With PBE0@PBE, we obtain for SiO2 in P6222 (+3% biaxial strain in the (0001) plane, other dimensions held) a calculated smallest direct gap of 8.187 eV. In experiments on unstrained SiO2 (P42/mnm), the optical gap is 8.75 eV (single crystal, 290 K, optical absorption threshold).

Calculations on InAlPAs in Pmm2 with LDA yield a calculated smallest direct gap of 0.874 eV.

Calculations on GaAs in F-43m (on the lattice of GaP) with revTPSS yield a calculated smallest direct gap of 1.562 eV. Experimentally, unstrained GaAs (cubic, F-43m) has a band gap of 1.4 eV (298 K).

With HSE06, we obtain for orthorhombic perovskite barium titanium oxide (at 10 GPa) a calculated smallest direct gap of 3.276 eV. Measurements on BaTiO3 (tetragonal, P4mm) at ambient pressure find a smallest direct gap of 3.05 eV (single crystal, 298 K, from k^2 extrapolation, optical absorption edge).

With GW (G₀W₀@PBEsol), we obtain for zincblende zinc(II) sulfide in F-43m (+2% uniaxial strain along [111]) a calculated smallest direct gap of 3.212 eV. When unstrained ZnS (β, F-43m) is measured, the band gap is 3.6 eV (0 K).

With PBE, we obtain for Si3Ge3N8 in Cc (+5.4% shear strain between [001] and [010]) a calculated smallest direct gap of 3.524 eV.

Calculations on Ti3SiO8 in Cmmm with PBE yield a calculated smallest direct gap of 1.602 eV.

With HSE06@PBE, we obtain for Cs2AuInCl6 in Pmn21 (at 8 GPa) a calculated smallest direct gap of 2.419 eV.

Calculations on Mg2ZnO3 in Pmmm with HSE06@PBE yield a calculated smallest direct gap of 4.523 eV.

Calculations on Zn2STe in P3m1 with r2SCAN0 yield a calculated smallest direct gap of 2.249 eV.

Calculations on MgZnNBr in R3m with LDA (VWN) yield a calculated smallest direct gap of 1.280 eV.

Calculations on Ge3Si2 in R3m (+1.5% biaxial strain in the (100) plane) with HSE06 yield a calculated smallest direct gap of 1.158 eV.

With PBE+D3(BJ), we obtain for SnSiSe4 in P2 a calculated smallest direct gap of 0.981 eV.

With PBEsol, we obtain for Cs4ZnCl6 in Im-3m a calculated smallest direct gap of 4.100 eV.

With HSE06@PBE, we obtain for tetragonal lanthanum oxide fluoride in P4/nmm (-2.4% uniaxial strain along [110]) a calculated smallest direct gap of 7.070 eV.

With GW (G₀W₀@PBE), we obtain for 4H-tin(IV) sulfide in P63mc (+0.8% biaxial strain in the (0001) plane) a calculated smallest direct gap of 2.215 eV. In the lab, unstrained SnS2 (P-3m1) shows a smallest direct gap of 2.88 eV (optical measurement).

Calculations on YGe2InTe5 in P3m1 (-1% biaxial strain in the (0001) plane) with HSE06@PBE yield a calculated smallest direct gap of 1.141 eV.

Calculations on cubic lead titanium oxide in Pm-3m with PBE yield a calculated smallest direct gap of 1.673 eV.

Calculations on ZnHgS2 in P-4m2 (+1.5% uniaxial strain along [100]) with GW (G₀W₀@PBE) yield a calculated smallest direct gap of 1.125 eV.

With HSE03, we obtain for Bi2OSCl2 in P-4m2 (on the lattice of Bi2OSBr2) a calculated smallest direct gap of 2.357 eV.

With HSE06@PBE, we obtain for HgZn4S3Se2 in Cm (+2% biaxial strain in the (0001) plane, other dimensions held) a calculated smallest direct gap of 1.092 eV.

With r2SCAN, we obtain for Sc4InGaN6 in Pm a calculated smallest direct gap of 1.491 eV.

With HSE06@PBE, we obtain for α-cristobalite-like carbon dioxide in P41212 a calculated smallest direct gap of 9.193 eV.

Calculations on InGaAl2N4 in Cm (+1% biaxial strain in the (001) plane) with PBEsol yield a calculated smallest direct gap of 1.667 eV.